Crystal; Symmetry; Case; Theory; Result; lab value
KCuCl2; I-42d, No. 122; -; HSE06+BSE; "binding energy of the lowest Q = 0 exciton 0.696 eV; energy of the first bright exciton 2.358 eV"; -
LuSeF; P4/nmm; -; r2SCAN; formation enthalpy -3.06 eV/atom; -
Ti5S2Se6Te2; P3m1; -; r2SCAN+SOC; average DOS within approximately ±0.4 eV of the Fermi level 0.380 states/eV per atom; -
LiAuSi2; P-6m2, No. 187; -; SOGGA; formation enthalpy 0.65 eV/atom; -
NiAgIn4; P4/mmm, No. 123; -; PET-OMat-S (machine-learned potential); formation enthalpy -0.08 eV/atom; -
ZnTe; P6_3mc, No. 186; under 1 GPa pressure; LDA; average volume per atom 26.2 A^3/atom; ZnTe (F-43m) at ambient pressure: volume 28.22 Å³/atom (diffraction)
Ni4AuCuSn2; Amm2, No. 38; -; PBEsol; "average DOS within approximately ±0.2 eV of the Fermi level 0.597 states/eV per atom; VRH shear modulus G 40.63 GPa; Hill Young's modulus EH 112.9 GPa; νH 0.390; aggregate compressional wave velocity VP 4.483 km s⁻¹; polycrystalline transverse sound velocity 1.906 km s⁻¹"; -
RhPt; R-3m, No. 166; -; r2SCAN; lowest zone-center optical phonon frequency (negative if imaginary) 58.51 cm^-1; -